Crystal  Symmetry  Case  Functional  Remark  Result  measured
tetragonal MgZnBe₂Te₄  I4̄  -  derived from a search for surface states (r2SCAN+rVV10)  -  surface band gap as a percentage of the bulk gap at the semi-local level 94 %  -
monoclinic Cu₃Ga₇Al₄(NH₃)₄Te₂Se₁₆  C2  -  rev-vdW-DF2  -  net magnetic moment μ 0.00 μ_B/atom  -
monoclinic W₂SiS₆  P2  -  HSE06  -  theoretical minimum direct energy gap 2.34 eV  -
rhombohedral Mn₃MoO₆  R3̄  -  r2SCAN+U  -  ΔEf -2.00 eV/atom  -
orthorhombic arsenic tritelluride  Pnma  -  r2SCAN+D4  -  net magnetic moment μ 0.00 μ_B/atom  -
Li3Sr4CuAs4  P63/mmc  (11-22) surface  r2SCAN+rVV10  -  surface formation energy 0.93 J/m^2  -
trigonal InAlTeO₆  P3̄1c  -  r2SCAN+rVV10, averaged at 300 K  -  ⟨mh*⟩ 7.10 mₑ  -
N-niobium(V) oxide  -  -  HSE06  -  average volume per atom 14.0 A^3/atom  Nb2O5 (C2/c): volume 11.91 Å³/atom (diffraction)
cubic Cd₂Re₂O₇  Fd3̄m  -  r2SCAN+rVV10  -  theoretical electronic band gap 0.00 eV  band gap 0 eV (pyrochlore, a metal, no gap)
orthorhombic tungsten monoboride  Pnma  H at an interstitial site  r2SCAN  -  binding energy for single-H insertion -1.67 eV; lattice volume expansion due to a single hydrogen interstitial 2.6 Å3; change in total magnetization of the cell upon insertion of one H atom 0.00 μB  -
tetragonal RbCuO  I4/mmm  -  HSE06 with spin-orbit coupling  -  theoretical electronic band gap 2.73 eV  -
triclinic Y₁₁AgNb₃ReO₂₈  P1  -  G0W0 with the Bethe-Salpeter equation (from r2SCAN)  -  theoretical G0W0+BSE optical gap 1.16 eV; theoretical exciton binding energy included in the optical gap 0.84 eV  -
tetragonal U₆Co  I4/mcm  -  r2SCAN  the magnetic order is undecided  net magnetic moment μ 0.24 μ_B/atom  -
rhombohedral sodium niobium oxide  R3c  (112̄0) facet, against: InP  band alignment (HSE06, as a correction to r2SCAN+rVV10)  a learned potential puts a cut that couldn't be used 0.18 J/m² lower  conduction-band discontinuity with respect to InP (HSE06 hybrid functional, lowest-energy surface) 0.60 eV; VBO for holes coming from InP (HSE06, most stable face) 2.30 eV; HSE06 min(CBO, VBO) vs. InP 0.60 eV  -
cubic rubidium astatide  Pm3̄m  (110) facet  r2SCAN+rVV10  -  ionization potential (IP) 4.92 eV  -
tetragonal ZrTiSi  P4/nmm  -  r2SCAN  -  ρ_calc 5.22 g/cm³; signed distance to the hull of all other phases (positive above) 9 meV per atom; atomization energy per atom 5.85 eV/atom; total density of states (TDOS) at EF 0.47 per eV per atom  -
Rb8MnW3O16  Pm  -  r2SCAN+U  the magnetic order is undecided  maximum local moment m_max 0.82 μB; magnetic polarization J 0.02 T; ferromagnetic stabilization energy relative to the lowest competing magnetic order 0.0 meV per magnetic atom  -
orthorhombic Y₃Zr₂Sn₂Sb  Cmcm  (100) facet  r2SCAN  -  r2SCAN-calculated energy of nondissociative adsorption of CH₄ -0.23 eV  -
rhombohedral Th₇Sc₃Pt₇Au₃Pb₇Sn₃  R3m  -  r2SCAN+rVV10  -  ΔEf -0.92 eV/atom  -
orthorhombic VIr₄Be₃  Pmmn  (012) facet  r2SCAN  -  surface formation energy 3.02 J/m^2  -
cubic Re₂₅Cd₄  I4̄3m  (211) facet  r2SCAN  -  surface formation energy 3.01 J/m^2  -
AuBe5-type ZrCu₅  -  -  r2SCAN  -  average formation energy E_f for a vacancy set 1.30 eV  -
monoclinic CsCuMo₃O₁₀  P2₁/m  -  r2SCAN+U  -  shear modulus of elasticity 18 GPa; Young's modulus E 50 GPa  -
orthorhombic CoGa₃  Cmmm  -  r2SCAN  -  theoretical electronic band gap 0.00 eV  CoGa3 (tetragonal, P42/mnm): band gap 0 eV (a metal, no gap)
monoclinic AlIrTa₂O₈  P2  (001) facet  r2SCAN  -  surface formation energy 2.15 J/m^2  -
orthorhombic YInSe₃  Cmc2₁  -  r2SCAN+rVV10  -  ρ_calc 5.00 g/cm³; signed distance to the hull of all other phases (positive above) 24 meV per atom; atomization energy per atom 4.42 eV/atom  -
rhombohedral Ba₄CoNb₃O₁₂  R3̄m  -  r2SCAN  the magnetic order is undecided  maximum local moment m_max 2.47 μB; magnetic polarization J 0.02 T; abs((N_↑ − N_↓)/(N_↑ + N_↓)) at EF 29 %; ferromagnetic stabilization energy relative to the lowest competing magnetic order 0.0 meV per magnetic atom  -
HfFeAl  P-62m  -  r2SCAN  -  ΔEf -0.28 eV/atom  -
HfCo2Si2  Pbcm  -  r2SCAN  -  net magnetic moment μ 0.14 μ_B/atom  -
Fe3Al3Si2  P-1  -  r2SCAN  -  ρ_calc 5.10 g/cm³; signed distance to the hull of all other phases (positive above) 58 meV per atom; atomization energy per atom 4.48 eV/atom; total density of states (TDOS) at EF 0.07 per eV per atom  -
triclinic Ta₂VO₃(AsO₄)₃  P1̄  -  HSE06  -  theoretical energy gap including spin-orbit interaction 3.47 eV  -
orthorhombic TlMgI₃  Pnma  (001) facet  r2SCAN  -  ionization potential (IP) 6.09 eV  -